DFT results

Q: What does PET-OMAD-S (machine-learned potential) give for Ta5N6 (P6_3/mcm)?
A: The volume is 10.9 A^3/atom.
Experimentally, it has a volume of 10.92 Å³/atom (diffraction).

Task: estimate the DFT-PBE result for HfZr3O8 (Amm2) (+1.5% uniaxial strain along [010]).
Answer: longest Hf–X distance (X = first-shell neighbor) 2.086 Å and average strain perpendicular to the loading direction -0.502 %

Task: estimate the PET-OMat-S (machine-learned potential) result for Rb2GeS3 (C2/m) (+1.5% biaxial strain in the (001) plane).
Answer: volume 33.1 A^3/atom
When unstrained Rb2GeS3 (C2/m) is measured, the volume is 30.40 Å³/atom (296 K, diffraction).

Q: What does GFN1-xTB (tight binding) give for a sheet of ZrS2 (+4% uniaxial strain along a shortest lattice vector, other dimensions held)?
A: The elastic strain energy is 9.948 meV/atom and the uniaxial stress (tension positive) is 1.876 N/m.